[HSE06@PBE] HfO2 in P42/nmc, (100) surface, 5.3 Å film: ionization potential = 5.88 eV
[GGA-PBEsol] titanium dioxide (TiO2) in P6_222, (10-11) face, 7.8 Å thick film: ionization potential = 7.91 eV [measured: TiO2 (phase not stated): ionisation energy = 7.3 eV]
[r²SCAN+rVV10] PtS2 in P-3m1, sheet, 1 layer: ionization potential = 6.67 eV
[PBE+D3] ordered Cd0.5Hg0.5S0.5Te0.5(11-20) in R3m, 6.6 Å thick film: ionization potential = 5.36 eV
[GGA-PBEsol] boron nitride (BN), substitutional C on the N site (C_{N}) in a sheet, C doping level: 25%: ionization potential = 5.58 eV
[r²SCAN+rVV10] Ba2PdO3(010) in Immm, 8.3 Å thick film: ionization potential = 3.22 eV
[HSE06@PBE] SnGePCl in Pmn21, sheet, 1 layer: ionization potential = 5.81 eV
[LDA] Ge2N2O in Cmc21, (010) surface, 11.6 Å film: ionization potential = 6.79 eV
[r²SCAN] CdSb in Pbca, (010) surface, 4.1 Å film: ionization potential = 4.64 eV
[rev-vdW-DF2] alpha-SnS in Pnma, (110) surface, 7.6 Å film: ionization potential = 5.34 eV [measured: SnS (Pnma): ionisation energy = 4.71 eV (single crystal, 300 K, XPS)]
[HSE] indium antimonide-I(110), 9.2 Å thick film: ionization potential = 4.94 eV [measured: ionisation energy = 4.77 eV (single crystal, (110) face, photoelectric threshold)]
[r²SCAN] ScBiSSeTe, freestanding sheet (remark: doubtful): ionization potential = 5.77 eV
[HSE] Sn2STe in R-3m, (11-20) surface, 8.5 Å film: ionization potential = 4.74 eV
[GGA-PBEsol] tungsten disulfide (WS2) in P6_3/mmc, freestanding sheet, 1 layer thick: ionization potential = 5.73 eV [measured: WS2 (R3m): ionisation energy = 5.74 eV (film, 1 layer)]
[HSE06@PBE] CO2, (0001) film, about 8 Å thick, with S for the outermost O: ionization potential = 6.89 eV
[WC] MgCd2SeTe2(11-20) in P3m1, 9.1 Å thick film: ionization potential = 5.59 eV
[PBE+D3(BJ)] BAl2As2Sb(100) in Imm2, 3.9 Å thick film: ionization potential = 5.36 eV
[optB86b-vdW] K4HfCS6(010) in Imm2, 11.3 Å thick film: ionization potential = 5.00 eV
[GGA-PBE] Ba2MnO3 in C2/c, (001) surface, 12.7 Å film (remark: not the ground state): ionization potential = 2.19 eV
[LAK] K2S in Fm-3m, (111) surface, 17.2 Å film: ionization potential = 3.42 eV
[r²SCAN+D3(BJ)] ordered In0.5Al0.5P0.5As0.5(11-20) in P3m1, 8.2 Å thick film: ionization potential = 5.72 eV
[HSE] rock-salt PbS in Fm-3m, (001) surface, 8.8 Å film: ionization potential = 4.61 eV [measured: PbS (Fm-3m): ionisation energy = 5 eV (photoemission threshold)]
[HSE06@PBE] Na2CdSnS4(001) in I-42m, 6.6 Å thick film: ionization potential = 7.11 eV
[GGA-PBE] zinc-blende InP in F-43m, (110) surface, 8.4 Å film: ionization potential = 5.24 eV [measured: ionisation energy = 5.69 eV (zincblende, (110) face, 300 K, photoemission)]